Calculated properties

Task: estimate the PBE+D3(BJ) result for hafnium diselenide (Pa-3).
Answer: isotropic shear modulus μ (Hill approximation) 32.43 GPa, energy relative to the 1T phase 292.3 meV per atom, Hill-averaged Poisson ratio 0.343, longitudinal sound velocity vl (polycrystalline) 4.114 km s⁻¹, aggregate shear-wave velocity VS 2.013 km s⁻¹ and Debye temperature derived from elastic moduli 235.8 K

Q: What does DFT (r2SCAN) give for AlV (P-6m2)?
A: The density of electronic states g(E) within roughly 0.2 eV on either side of the Fermi level is 0.551 states/eV per atom.

Task: estimate the MACE-MPA-0 (machine-learned potential) result for HZO (C2/c).
Answer: ΔE relative to the Pmmn configuration -1.259 meV per atom

Task: estimate the EAM (force field) result for Fe7Co (Pmmm).
Answer: volume per atom 11.7 Å3/atom

Task: estimate the rigid-ion Morse (force field) result for SnSiO4 (R-3m).
Answer: lowest q = 0 optical phonon frequency ν_opt (minus sign if imaginary) -218.9 cm^-1

Task: estimate the DFT (PBEsol) result for zircon-type scandium phosphate (I41/amd) (under uniaxial strain of +1.5% in the [110] direction) (remark: without LO-TO splitting).
Answer: highest Γ-point phonon frequency 1052 cm^-1

Q: What does DFT (PBE) give for lanthanum yttrium oxide (P3m1) (constrained to the LaScO3 lattice)?
A: The ⟨dNN⟩ is 2.295 Å and the average of the 4 shortest interatomic distances from the Y site is 2.202 Å.

Task: estimate the DFT (PBEsol) result for BaSr2Ti3O9 (Cmmm).
Answer: E_form -3.22 eV atom⁻¹

Task: estimate the DFT (PBE) result for Sc2Pt3Si2 (Pbam) (under biaxial strain of +2.25% in the (010) plane).
Answer: computed band-gap energy 0.00 eV

Task: estimate the PET-OMat-S (machine-learned potential) result for Ta3W2C5 (R-3m).
Answer: E_form -0.27 eV atom⁻¹

Q: What does DFT (PBEsol) give for IrAl3 (P-6m2) (remark: doubtful)?
A: The average electron speed at the Fermi level is 5.619 10⁵ m/s.

Task: estimate the PET-OMat-S (machine-learned potential) result for Mg5HgS6 (P3m1).
Answer: isotropic shear modulus μ (Hill approximation) 18.58 GPa, isotropic Young's modulus in the Voigt–Reuss–Hill (VRH) scheme 49.96 GPa, elastic tensor component C11 79.95 GPa, elastic tensor component C12 45.48 GPa, elastic tensor component C13 37.61 GPa and elastic tensor component C33 81.36 GPa

Q: What does DFT (PBEsol) give for HfTi2SiO8 (Pmm2)?
A: The E_form is -3.11 eV atom⁻¹.

Q: What does DFT-LDA give for MnVO4 (Cmcm)?
A: The net magnetization is 0.34 μ_B/atom.

Q: What does WC give for Mg3ZnO4 (Cmmm) (-2% biaxial strain in the (001) plane)?
A: The computed band-gap energy is 3.51 eV.

Q: What does PW91 give for MgCd4ZnS6 (P3m1) (remark: doubtful: it includes the strain energy of another functional's geometry)?
A: The E_form is -0.82 eV atom⁻¹.

Task: estimate the PET-OMat-S+D3(BJ) (machine-learned potential) result for lithium tetrachlorogallate (C2/m) (under uniaxial strain of -3% in the [010] direction).
Answer: strain energy 3.972 meV per atom and σ (uniaxial, tension positive) -2.092 GPa

Q: What does DFT (r2SCAN) give for Ca2Si (Fm-3m)?
A: The volume per atom is 30.7 Å3/atom.

Task: estimate the DFT (PBE) result for an isolated sheet of ScInNb2S4Se4 (ε_biax = +1% in plane).
Answer: electron work function 5.51 eV

Task: estimate the PBE+D3(BJ) result for Mo2S3Se (P3m1).
Answer: volume per atom 17.8 Å3/atom

Q: What does DFT (PBEsol) give for cesium hexabromoselenate (Fm-3m)?
A: The volume per atom is 33.9 Å3/atom.

Task: estimate the HSE06@PBE result for In3Ga3WO12 (R3) (under biaxial strain of +1% in the (0001) plane).
Answer: computed direct band gap 3.494 eV

Q: What does DFT (r2SCAN) give for Ta3WC4 (C2/c)?
A: The volume per atom is 11.0 Å3/atom.

Task: estimate the DFT (PBEsol) result for Bi2ScFeO6 (R3) (under biaxial strain of +1% in the (11-20) plane).
Answer: largest atomic spin magnetic moment 3.939 μB, strain energy 1.037 meV per atom and mean biaxial stress (tension positive) 1.527 GPa

Q: What does DFT (PBE) give for IrPt3Ge2Si2 (Pm) (under biaxial strain of +3% in the (001) plane)?
A: The longest Pt bond length in the first coordination shell is 3.144 Å and the strain perpendicular to the (001) plane is -2.856 %.

Q: What does EAM (force field) give for TiMoAl2 (Amm2)?
A: The isotropic shear modulus μ (Hill approximation) is 24.20 GPa and the isotropic Young's modulus in the Voigt–Reuss–Hill (VRH) scheme is 65.33 GPa.

Task: estimate the DFT-LDA result for manganese aluminum boride MAB phase (collinear AFM, moments changing sign from one (001) plane to the next).
Answer: net magnetization 0.00 μ_B/atom

Q: What does PW91 give for nickel antimonide (F-43m)?
A: The volume per atom is 23.1 Å3/atom.
In the lab, NiSb (P63/mmc) shows a volume of 17.28 Å³/atom (diffraction).

Q: What does DFT (PBEsol) give for Al6P5As (Pm)?
A: The length of lattice vector a is 6.740 Å, the unit cell dimension b is 3.895 Å, the cell parameter along the c axis is 9.533 Å, the ρ is 2.599 g/cc, the ⟨dNN⟩ is 2.373 Å and the conventional unit cell angle β is 90.03 degrees.

Task: estimate the B3LYP result for Si5Ge3 (P-43m) (-3% (110) biaxial strain, out-of-plane dimension fixed).
Answer: computed band-gap energy 1.30 eV

Task: estimate the PET-OMat-S (machine-learned potential) result for HfWS4 (P-4m2).
Answer: volume per atom 18.9 Å3/atom

Q: What does DFT-LDA give for Al2TeSe (R3m)?
A: The computed direct band gap is 1.184 eV.